Simulation summary

According to DFT (r2SCAN), hexagonal Cu₂Ta in P6/mmm, hexagonal has a bulk modulus of 192 GPa. According to r2SCAN+U, triclinic V₂Mn₃Si₃O₁₂ in P1̄, triclinic has a bulk modulus of 162 GPa. At the DFT (r2SCAN) level, SrNi4Zn8 in I4/mmm shows a bulk modulus of 107 GPa. At the DFT (r2SCAN) level, rhombohedral Al₇Cu₂LaCa₂ in R3̄m, rhombohedral shows a bulk modulus of 76 GPa. According to r2SCAN+rVV10, orthorhombic PdCs₂As₂ in Cmcm, orthorhombic has a bulk modulus of 23 GPa. According to r2SCAN+rVV10, triclinic GaSe₂ in P1, triclinic has a bulk modulus of 27 GPa. At the DFT (r2SCAN) level, monoclinic Pd₂Co₂ZrHf₂As₄ in Pm, monoclinic shows a bulk modulus of 143 GPa. At the DFT (r2SCAN) level, Ni2AuSn2Sb2 in R-3m shows a bulk modulus of 98 GPa. At the DFT (r2SCAN) level, tetragonal Y₂MgCBi in P4/mmm, tetragonal shows a bulk modulus of 81 GPa. According to r2SCAN+rVV10, rhombohedral ZnRhSrBa in R3m, rhombohedral has a bulk modulus of 24 GPa. At the r2SCAN+rVV10 level, tetragonal InSr₄S₅ in I4, tetragonal shows a bulk modulus of 54 GPa. According to r2SCAN+U, monoclinic V₄KO₈ in C2/m, monoclinic has a bulk modulus of 146 GPa. At the DFT (r2SCAN) level, Sr5Pd2Au in I4/mcm shows a bulk modulus of 32 GPa. At the r2SCAN+U level, monoclinic SrFe₂S₄O₁₂ in P2/m, monoclinic shows a bulk modulus of 56 GPa. At the DFT (r2SCAN) level, BiMgTi(PO4)3 in R3c shows a bulk modulus of 108 GPa. According to DFT (r2SCAN), monoclinic ZnLa₂Si in P2₁/m, monoclinic has a bulk modulus of 54 GPa. According to DFT (r2SCAN), tetragonal Zn₂Rh₂CaB in P4/mmm, tetragonal has a bulk modulus of 124 GPa. At the DFT (r2SCAN) level, orthorhombic Al₂Ag₅La in Immm, orthorhombic shows a bulk modulus of 82 GPa. According to DFT (r2SCAN), orthorhombic NiCu₂SiS₄ in Fmm2, orthorhombic has a bulk modulus of 88 GPa. At the DFT (r2SCAN) level, orthorhombic Sr₆FeC₂N₇ in P2₁2₁2, orthorhombic shows a bulk modulus of 61 GPa. According to DFT (r2SCAN), Ta6W3Ru in P21/m has a bulk modulus of 251 GPa. At the DFT (r2SCAN) level, rhombohedral PdIr₂Sc₄ in R3̄m, rhombohedral shows a bulk modulus of 128 GPa. At the DFT (r2SCAN) level, tetragonal AuPd₉Mn₂ in P4/mmm, tetragonal shows a bulk modulus of 166 GPa. At the DFT (r2SCAN) level, C40 tantalum disilicide shows a bulk modulus of 196 GPa. Experiment gives TaSi2 (P6422) a bulk modulus of 192.5 GPa (295 K, resonant ultrasound spectroscopy). According to DFT (r2SCAN), tetragonal Co₄ZrSi₂ in P4₂/mnm, tetragonal has a bulk modulus of 179 GPa. At the DFT (r2SCAN) level, triclinic CaBi₆O₂₀P₄ in P1̄, triclinic shows a bulk modulus of 69 GPa. At the DFT (r2SCAN) level, Ti3FeIr2Ga2Al in Amm2 shows a bulk modulus of 177 GPa. At the r2SCAN+rVV10 level, triclinic thallium cyanamide in P1̄, triclinic shows a bulk modulus of 20 GPa. According to DFT (r2SCAN), Sc3RhPd2Ga3 in P-62m has a bulk modulus of 122 GPa. At the DFT (r2SCAN) level, triclinic ErNaP₂S₆ in P1̄, triclinic shows a bulk modulus of 30 GPa. At the DFT (r2SCAN) level, tetragonal AlGa₄Cu₃La₂ in P4̄m2, tetragonal shows a bulk modulus of 91 GPa. According to DFT (r2SCAN), NiRu2Ga3 in P4/mmm has a bulk modulus of 206 GPa.